Simulation summary

## WRu27Si26 (space group Pm-3m)
DFT (r2SCAN) results
shear elastic modulus: 131 GPa
Young's modulus E: 340 GPa

## MnCo2Al8 (space group Cmmm)
DFT (r2SCAN) results
shear elastic modulus: 56 GPa
Young's modulus E: 141 GPa

## ordered ZnSe0.5S0.5 (space group P-42c)
r2SCAN+rVV10 results
shear elastic modulus: 32 GPa
Young's modulus E: 85 GPa

## HfNbFe3Al (space group R3m)
DFT (r2SCAN) results
shear elastic modulus: 95 GPa
Young's modulus E: 236 GPa

## Cu2MnIn2V4O16 (space group C2/m)
r2SCAN+U results
shear elastic modulus: 45 GPa
Young's modulus E: 120 GPa

## calcium metagermanate wollastonite
DFT (r2SCAN) results
shear elastic modulus: 41 GPa
Young's modulus E: 107 GPa
experiment: CaGeO3 (Pnma): shear modulus 109.5 GPa (ultrasonic interferometry with synchrotron X-rays)

## CuTiMoS4 (space group Imma)
DFT (r2SCAN) results
shear elastic modulus: 37 GPa
Young's modulus E: 99 GPa

## LaYAl2O6 (space group Imm2)
DFT (r2SCAN) results
shear elastic modulus: 122 GPa
Young's modulus E: 306 GPa

## Fe6BeGa (space group P4/mmm)
DFT (PBEsol) results
shear elastic modulus: 68 GPa
Young's modulus E: 181 GPa

## NiSnO3 (space group R-3)
r2SCAN+U results
shear elastic modulus: 83 GPa
Young's modulus E: 216 GPa

## CrTeI (space group P21/m)
r2SCAN+rVV10 results
shear elastic modulus: 15 GPa
Young's modulus E: 37 GPa

## Ru3Ir (space group R-3m)
DFT (r2SCAN) results
shear elastic modulus: 207 GPa
Young's modulus E: 518 GPa

## kotoite-type cobalt orthoborate
r2SCAN+U results
shear elastic modulus: 64 GPa
Young's modulus E: 168 GPa

## ScNbVMn3 (space group P63mc)
DFT (r2SCAN) results
shear elastic modulus: 65 GPa
Young's modulus E: 136 GPa

## BeB2O4 (space group Pna21)
DFT (r2SCAN) results
shear elastic modulus: 162 GPa
Young's modulus E: 385 GPa

## MnNb2S4 (space group P-3m1)
r2SCAN+rVV10 results
shear elastic modulus: 43 GPa
Young's modulus E: 107 GPa